Computed values

As measured, BaS (Fm-3m) has a volume of 32.58 Å³/atom (diffraction). With PBE, we obtain for rock-salt BaS (Fm-3m) a V/N of 33.2 Å³ per atom. Calculations on Ca4PrO(BO3)3 (Cm, monoclinic) with HSE06 yield a ΔHf of -3.06 eV per atom. Measurements on TlS (I4/mcm) find a band gap of 0.94 eV (thermal gap from electrical transport). Calculations on TlSe-type TlS with LDA yield a computed band gap of 0.00 eV. Experiment gives Ti5Si3 (P63/mcm) a shear modulus of 96 GPa (single crystal, Hill average of elastic constants measured by resonance), a Young's modulus of 235 GPa (polycrystal, nanoindentation at 50 mN), a Poisson's ratio of 0.22 (hexagonal D88 (Mn5Si3 type), single crystal, derived from measured single-crystal elastic constants), a C11 of 285 GPa (hexagonal Ti5Si3, 298 K), a C12 of 106 GPa (single crystal, rectangular parallelepiped resonance) and a C13 of 53 GPa. With PBE+D3, we obtain for D88 Ti5Si3 an isotropic modulus of rigidity of 104 GPa, an E_iso of 254 GPa, a Poisson coefficient ν in the isotropic approximation of 0.223, a C11 of 308 GPa, a C12 of 122 GPa and a C13 of 58.0 GPa. Calculations on L21 Mn2VAl with HSEsol yield a V/N of 14.5 Å³ per atom. In experiments on TmZn (Pm-3m), the volume is 21.70 Å³/atom (diffraction). With revPBE, we obtain for CsCl-type TmZn a V/N of 22.4 Å³ per atom. Calculations on L21 Ni2HfAl with PBE+D3 yield a magnetic moment of 0.00 μ_B/atom. In the lab, InN (P63mc) shows a formation enthalpy of -4.8 kcal/mol (298 K). Calculations on wurtzite InN (P63mc) with vdW-DF2 yield a ΔHf of 0.14 eV per atom. With r2SCAN, we obtain for ilmenite FeTiO3 (R-3) an isotropic modulus of rigidity of 73.5 GPa, an E_iso of 197 GPa, a Poisson coefficient ν in the isotropic approximation of 0.339, a C11 of 343 GPa, a C12 of 161 GPa and a C13 of 141 GPa. Experimentally, YbIn3 (Pm-3m) has a = 4.616 Å (diffraction). Calculations on L12 YbIn3 with SCAN yield a lattice constant a of 4.572 Å. With r2SCAN0, we obtain for CdMoTeO6 (P-42_1m, tetragonal) a ΔHf of -1.58 eV per atom. Calculations on wakefieldite (YVO4) with r2SCANh yield an optical dielectric constant of 3.80. Experimentally, Y2S3 (P21/m) has a volume of 23.57 Å³/atom (293 K, diffraction). Calculations on delta-Y2S3 with revPBE+D3 yield a V/N of 22.9 Å³ per atom. Measurements on CuAs2O4 (P42/mbc) find a net moment of 0.15 μB/atom (at 1.85 K, by SQUID magnetometry, on randomly oriented crystals). Calculations on CuAs2O4 (P4_2/mbc, tetragonal) with rev-vdW-DF2 yield a magnetic moment of 0.14 μ_B/atom. With r2SCAN, corrected for spin-orbit coupling, we obtain for Re2Al (I4/mmm, tetragonal) a ΔHf of -0.27 eV per atom. When BiSbTeSe2 (R3m) is measured, a = 4.16, c = 29.41 Å (powder XRD of crushed crystals). With r2SCAN+D3, we obtain for BiSbTeSe2 (R3m) a lattice constant a of 4.171 Å and a unit cell dimension c of 29.808 Å.